DFT results

GGA-PBE run on Ba₂O₆SeTe (No. 6) finished: theoretical direct band gap = 3.165 eV
r²SCAN run on TiPtSi (F-43m), on the lattice of TiNiSi finished: theoretical direct band gap = 2.066 eV
HSE run on GaP₄Sc₃ (No. 8) finished: theoretical direct band gap = 2.231 eV
r²SCAN run on HfO₄Zr (No. 115), -1.5% uniaxial strain parallel to [001] finished: theoretical direct band gap = 4.664 eV
revTPSS run on LiBiO3 (R-3c), on the lattice of LiNbO3 finished: theoretical direct band gap = 1.268 eV [measured: unstrained LiBiO3 (Pccn): optical gap 1.8 eV (diffuse reflectance)]
PBE+D3(BJ) run on F₂Na₄S₂Sr (No. 123) finished: theoretical direct band gap = 1.813 eV
PBE0@PBE run on MgO₂Zn (No. 156) finished: theoretical direct band gap = 3.853 eV [measured: MgO2Zn (alloy, P63mc): band gap 4.5 eV (film)]
PBE0 run on AsIn₄P₃ (No. 156) finished: theoretical direct band gap = 1.671 eV
GGA-PBEsol run on Ba₂Hf₃O₉Pb (No. 123), under 5 GPa finished: theoretical direct band gap = 3.746 eV
HSE06@PBE run on GeI₃Tl (No. 160) finished: theoretical direct band gap = 1.304 eV
r2SCAN+rVV10+SOC run on InGa3Te4 (P3m1) finished: theoretical direct band gap = 0.752 eV
GGA-PBE run on BaO₆SrTi₂ (No. 6) finished: theoretical direct band gap = 2.295 eV [measured: BaO6SrTi2 (alloy, Pm-3m): smallest direct gap 3.96 eV (film, optical transmittance)]
HSE run on CaO₆SrTi₂ (No. 121), (001) biaxial strain, ε = -2.4% finished: theoretical direct band gap = 3.775 eV
r²SCAN run on BiHf₂KS₆ (No. 123) finished: theoretical direct band gap = 0.664 eV
HSE06@PBE run on OSn (No. 31), (010) biaxial strain, ε = +0.5% finished: theoretical direct band gap = 2.590 eV [measured: unstrained OSn (P4/nmm): smallest direct gap 2.5 eV]
vdW-DF-cx run on KSrHfBiO6 (F-43m) finished: theoretical direct band gap = 1.067 eV